1. Zn3P2O8 (space group C2/c), +1.2% uniaxial strain along [001]: PBE V/N 13.8 Å3/atom [experimental value: unstrained Zn3P2O8 (C2/c): volume = 12.80 Å³/atom (diffraction)]
2. orthorhombic Rb₆SbPTe₈ (space group #38): PET-OMat-S (machine-learned potential) enthalpy of formation -0.64 eV atom⁻¹
3. Mo4MnSi3 (space group I4/mcm): PBE unit cell dimension a 9.574 Å, c lattice constant 4.842 Å
4. blue gold (AuIn₂): PBEsol B0 71 GPa
5. rhombohedral LaAgO₃ (lanthanum silver oxide) (space group #167), initialized in the R3̄c phase: revPBE V/N 14.4 Å3/atom
6. trigonal ordered Ga₀.₅Al₀.₅P (space group #156), uniaxial strain ε = +1.5% along [0001]: LDA V/N 20.1 Å3/atom
7. tetragonal ordered Hf₀.₅Zr₀.₅O₂ (space group #115), ε_biax = -1.6% in the (001) plane: PBE lowest zone-centre optic mode frequency (negative when imaginary) 90.80 cm⁻¹, ε∞ (isotropic average) 5.239, n_avg (long-wavelength limit, mean over directions) 2.289, linear birefringence (e-ray index minus o-ray index) -0.101
8. cubic PbZr₃O₄H₆ (space group #225), at p = 12 GPa: PBEsol unit cell dimension a 10.33 Å, mass density 6.631 g/cm³, average nearest-neighbor distance 2.048 Å, average nearest-neighbor distance at the 2-coordinate H site 1.992 Å
9. tetragonal Hf₃SnO₈ (hafnium tin oxide) (space group #115): GW (G0W0@PBEsol) calculated band-gap energy 4.24 eV
10. CdIn (space group Pmmn), -4.5% biaxial strain in the (001) plane: PBEsol unit cell dimension a 3.076 Å, unit cell dimension b 4.206 Å, c lattice constant 7.077 Å, mass density 8.241 g/cm³, average nearest-neighbor distance 3.062 Å, minimum distance from In to its nearest neighbors 3.076 Å
11. rhombohedral Li₂GeTeO₆ (space group #146), ε_biax = -1.5% in the (112̄0) plane: PBE (remark: doubtful) harmonic average of the effective mass of holes over crystal directions 1.984 m_0, strain-induced change in total energy 4.969 meV per atom
12. rhombohedral Ge (space group #148), at p = 8 GPa: Tersoff (force field) enthalpy referenced to the diamond-type (A4) structure 217.8 meV per atom
13. TiMo7 (space group C2/m), -2% uniaxial strain along [001]: r2SCAN unit cell dimension a 5.482 Å, unit cell dimension b 8.991 Å, c lattice constant 5.337 Å, mass density 9.604 g/cm³, average nearest-neighbor distance 2.661 Å, minimum distance from Mo to its nearest neighbors 2.653 Å
14. cubic K₂NaAlF₆ (potassium sodium aluminum fluoride) (space group #225): PBEsol (remark: doubtful) harmonic average of the effective mass of holes over crystal directions 3.760 m_0
15. Fe2Si (space group P63/mmc), on the lattice of Fe2Ge: PBEsol net magnetic moment μ 1.14 Bohr magnetons per atom
16. rhombohedral ordered HgS₀.₅Se₀.₅ (space group #166): PET-OMat-S (machine-learned potential) Hill-averaged shear modulus GH 20.72 GPa, E_Hill 55.68 GPa, elastic tensor component C11 86.29 GPa, elastic tensor component C12 46.80 GPa, elastic tensor component C13 45.11 GPa, elastic tensor component C33 86.93 GPa